Simulation summary

| crystal | space group | case | method | remark | result | experiment |
|---|---|---|---|---|---|---|
| C10H6S2 | P-1 | - | r²SCAN+D3(BJ) | - | lattice parameter along the a axis 5.721 Å; cell parameter along the b axis 7.578 Å; unit-cell parameter c 9.483 Å; mass per unit volume 1.581 g/cm^3; average distance from each atom to its closest neighbor 1.222 Å; shortest H–neighbor distance in the first coordination shell 1.078 Å | - |
| InPS$_{2}$Se$_{2}$ | P1, triclinic | - | GGA-PBEsol | - | lattice parameter along the a axis 5.773 Å; cell parameter along the b axis 5.785 Å; unit-cell parameter c 6.073 Å; mass per unit volume 3.976 g/cm^3; average distance from each atom to its closest neighbor 2.185 Å | - |
| MgCd2Y3Au2Ag | Amm2 | Amm2 order with 67% unlike pairs | r²SCAN | - | lattice parameter along the a axis 3.977 Å; cell parameter along the b axis 13.39 Å; unit-cell parameter c 7.655 Å; mass per unit volume 8.290 g/cm^3; average distance from each atom to its closest neighbor 2.879 Å | - |
| ScAgS$_{2}$O$_{8}$ | C2/m, monoclinic | - | r²SCAN | - | lattice parameter along the a axis 8.386 Å; cell parameter along the b axis 5.347 Å; unit-cell parameter c 7.302 Å; mass per unit volume 3.502 g/cm^3; average distance from each atom to its closest neighbor 1.589 Å; ∠(a, c) of the conventional cell 92.57 deg | - |
| 6R-TaSe$_{2}$ | - | -1% biaxial strain in the (0001) plane | r²SCAN+D3(BJ) | - | lattice parameter along the a axis 3.431 Å; unit-cell parameter c 38.02 Å; mass per unit volume 8.709 g/cm^3; average distance from each atom to its closest neighbor 2.582 Å; shortest Se–neighbor distance in the first coordination shell 2.580 Å; first-shell Se bond distance (max.) 2.587 Å | unstrained TaSe2 (6R, R3m): a = 3.455 Å; unstrained TaSe2 (α): density 8.6 g/cm³ |
| ordered NbAs$_{0.5}$P$_{0.5}$ | Cm, monoclinic | +3% uniaxial strain along [001] | r²SCAN | - | lattice parameter along the a axis 12.04 Å; cell parameter along the b axis 3.366 Å; unit-cell parameter c 10.47 Å; mass per unit volume 7.159 g/cm^3; average distance from each atom to its closest neighbor 2.571 Å; shortest As–neighbor distance in the first coordination shell 2.603 Å | - |
| V$_{2}$Pt$_{3}$S$_{4}$Se$_{6}$ | P3m1, trigonal | - | r²SCAN+D3(BJ) | - | lattice parameter along the a axis 3.583 Å; unit-cell parameter c 27.00 Å; mass per unit volume 7.130 g/cm^3; average distance from each atom to its closest neighbor 2.455 Å; shortest Pt–neighbor distance in the first coordination shell 2.404 Å; first-shell Pt bond distance (max.) 2.489 Å | - |
| PdPt$_{5}$ | C2/m, monoclinic | - | r²SCAN | - | lattice parameter along the a axis 12.13 Å; cell parameter along the b axis 2.780 Å; unit-cell parameter c 5.574 Å; mass per unit volume 19.63 g/cm^3; average distance from each atom to its closest neighbor 2.770 Å; ∠(a, c) of the conventional cell 103.1 deg | - |
| Np$_{2}$Rh$_{2}$Sn | P4/mbm, tetragonal | +1% uniaxial strain along [001] | GGA-PBEsol | - | lattice parameter along the a axis 7.413 Å; unit-cell parameter c 3.604 Å; mass per unit volume 13.39 g/cm^3; average distance from each atom to its closest neighbor 2.765 Å; shortest Rh–neighbor distance in the first coordination shell 2.739 Å; first-shell Rh bond distance (max.) 2.904 Å | - |
| MoIrNi | P2$_{1}$/m, monoclinic | -0.5% biaxial strain in the (001) plane | r²SCAN | - | lattice parameter along the a axis 4.588 Å; cell parameter along the b axis 4.290 Å; unit-cell parameter c 4.657 Å; mass per unit volume 14.41 g/cm^3; average distance from each atom to its closest neighbor 2.585 Å; shortest Ni–neighbor distance in the first coordination shell 2.575 Å | - |
| CaMnSb2 | P4/nmm | +1.5% biaxial strain in the (001) plane | r²SCAN | - | lattice parameter along the a axis 4.402 Å; unit-cell parameter c 11.00 Å; mass per unit volume 5.274 g/cm^3; average distance from each atom to its closest neighbor 2.991 Å; shortest Sb–neighbor distance in the first coordination shell 2.763 Å; first-shell Sb bond distance (max.) 3.324 Å | unstrained CaMnSb2 (SrZnSb2 type, Pnma): density 5.43 g/cm³ (single crystal, X-ray density, X-ray diffraction) |
| C$_{8}$H$_{32}$B$_{6}$CrO$_{2}$ | P2$_{1}$/c, monoclinic | at 3 GPa | r²SCAN+rVV10 | not the ground state | lattice parameter along the a axis 8.559 Å; cell parameter along the b axis 8.046 Å; unit-cell parameter c 11.89 Å; average distance from each atom to its closest neighbor 1.176 Å; first-shell Cr bond distance (max.) 1.963 Å; ΔV/V$_{0}$ -12.61 % | C8H32B6CrO2 (P21/c): a = 9.224, b = 8.725 Å (single crystal, 193 K, single-crystal X-ray diffraction, on the paper's own axes) |
| Ba$_{2}$CoZnO$_{2}$S$_{2}$ | P3m1, trigonal | +2.4% biaxial strain in the (0001) plane | r²SCAN | - | lattice parameter along the a axis 4.149 Å; unit-cell parameter c 11.64 Å; mass per unit volume 4.738 g/cm^3; average distance from each atom to its closest neighbor 2.190 Å; shortest O–neighbor distance in the first coordination shell 1.838 Å; first-shell O bond distance (max.) 1.880 Å | - |
| beta-InSe | - | - | r²SCAN+D3(BJ) | - | lattice parameter along the a axis 4.021 Å; unit-cell parameter c 16.96 Å; mass per unit volume 5.421 g/cm^3; average distance from each atom to its closest neighbor 2.643 Å; shortest Se–neighbor distance in the first coordination shell 2.643 Å; first-shell Se bond distance (max.) 2.643 Å | a = 4, c = 16.62 Å (β, exfoliated flakes, X-ray diffraction), density 5.55 g/cm³ (hexagonal) |
| Al2BN2Sb | P3m1 | - | r²SCAN+rVV10 | - | lattice parameter along the a axis 3.134 Å; unit-cell parameter c 18.78 Å; mass per unit volume 4.461 g/cm^3; average distance from each atom to its closest neighbor 1.901 Å | - |
| ScGaNb$_{2}$O$_{8}$ | P$\bar{1}$, triclinic | +1.5% biaxial strain in the (010) plane | r²SCAN | - | lattice parameter along the a axis 4.795 Å; cell parameter along the b axis 5.558 Å; unit-cell parameter c 10.20 Å; mass per unit volume 5.234 g/cm^3; average distance from each atom to its closest neighbor 1.940 Å; shortest Ga–neighbor distance in the first coordination shell 1.973 Å | - |